DFT results

In2Ga3NAs4 (R3m, #160) was studied in DFT-PBEsol (remark: without LO-TO splitting), where its top zone-centre optical mode equals 564 cm^-1. Within DFT-PBEsol, La2Ru2GeSi (P4mm, #99) (remark: without LO-TO splitting) is found to have a top zone-centre optical mode of 347 cm^-1. Within MACE-MPA-0 (machine-learned potential), SnGe2 (Imm2, #44) (remark: without LO-TO splitting) is found to have a top zone-centre optical mode of 226 cm^-1. Within DFT (r2SCAN), CsKPdH2 (I4mm, #107) (remark: without LO-TO splitting) is found to have a top zone-centre optical mode of 1692 cm^-1. chalcopyrite LiInTe2 (+0.8% isotropic strain within the (110) plane) was studied in DFT-PBEsol (remark: without LO-TO splitting), where its top zone-centre optical mode equals 324 cm^-1. ordered Cd0.4Zn0.6Te (I-4m2, #119) (sheared by +3.6% between the [100] and [001] axes) was studied in MACE-MPA-0 (machine-learned potential) (remark: without LO-TO splitting), where its top zone-centre optical mode equals 178 cm^-1. D022 TaAl3 (-1.5% isotropic strain within the (100) plane) was studied in PBEsol+SOC (remark: without LO-TO splitting), where its top zone-centre optical mode equals 369 cm^-1. Within DFT (r2SCAN), NbWV4 (F-43m, #216) (remark: without LO-TO splitting) is found to have a top zone-centre optical mode of 412 cm^-1. Li3AsO4 (I-42m) was studied in DFT (r2SCAN) (remark: without LO-TO splitting), where its top zone-centre optical mode equals 801 cm^-1. As measured, Li3AsO4 (Pnma) has a highest zone-centre phonon of 888 cm⁻¹ (powder, infrared absorption). YAP (YAlO3) (at p = 6 GPa) was studied in DFT (r2SCAN) (remark: without LO-TO splitting), where its top zone-centre optical mode equals 769 cm^-1. K2NaZnF6 (Fm-3m) was studied in DFT (r2SCAN) (remark: without LO-TO splitting), where its top zone-centre optical mode equals 487 cm^-1. Cr2Co (Fd-3m, #227) (-0.5% isotropic strain within the (111) plane) was studied in hybrid DFT (HSE06) (remark: without LO-TO splitting), where its top zone-centre optical mode equals 314 cm^-1. orthorhombic AgCNS (-3% isotropic strain within the (001) plane) was studied in DFT (r2SCAN) (remark: without LO-TO splitting), where its top zone-centre optical mode equals 2178 cm^-1. Measurements on unstrained AgCNS (C2/c) find a highest zone-centre phonon of 2150 cm⁻¹ (powder, Raman). HfTi5Mo2Ga4 (C2/m, #12) (+1.6% isotropic strain within the (001) plane) was studied in PET-OMAD-S (machine-learned potential) (remark: without LO-TO splitting), where its top zone-centre optical mode equals 291 cm^-1. ordered Sn0.5Ge0.25Si0.25 (Pmm2, #25) was studied in GFN1-xTB (tight binding) (remark: without LO-TO splitting), where its top zone-centre optical mode equals 345 cm^-1. MnAuF6 (R-3, #148) was studied in CHGNet 0.3.0 (machine-learned potential) (remark: without LO-TO splitting), where its top zone-centre optical mode equals 367 cm^-1. Within HSE12s, SrPbP (P4/nmm, #129) (remark: without LO-TO splitting) is found to have a top zone-centre optical mode of 334 cm^-1. SrCaCdTeO6 (Cm, #8) was studied in DFT (r2SCAN) (remark: without LO-TO splitting), where its top zone-centre optical mode equals 725 cm^-1. Within DFT (r2SCAN), RbB2NbO6 (R-3) (remark: without LO-TO splitting) is found to have a top zone-centre optical mode of 1220 cm^-1. Within MACE-MPA-0+D3(BJ) (machine-learned potential), SnZr2S3Se3 (P3m1, #156) (remark: without LO-TO splitting) is found to have a top zone-centre optical mode of 317 cm^-1. PtTe5 (Cmmm, #65) (at p = 4.5 GPa) was studied in optPBE-vdW (remark: without LO-TO splitting), where its top zone-centre optical mode equals 157 cm^-1. Within SevenNet-l3i5 (machine-learned potential), ZrTiGe (I4/mmm) (remark: without LO-TO splitting) is found to have a top zone-centre optical mode of 260 cm^-1. Within DFT (r2SCAN), SrMoO4 (C2/c) (on the lattice of HgMoO4) (remark: without LO-TO splitting) is found to have a top zone-centre optical mode of 893 cm^-1. Experimentally, unstrained SrMoO4 (I41/a) has a highest zone-centre phonon of 888 cm⁻¹ (spontaneous Raman). Within rev-vdW-DF2, 2H-MoTe2 (P6_3/mmc, #194) (+1% [11-20] uniaxial strain) (remark: without LO-TO splitting) is found to have a top zone-centre optical mode of 283 cm^-1. Experiment gives unstrained MoTe2 (P63/mmc) a highest zone-centre phonon of 290 cm⁻¹ (micro-Raman).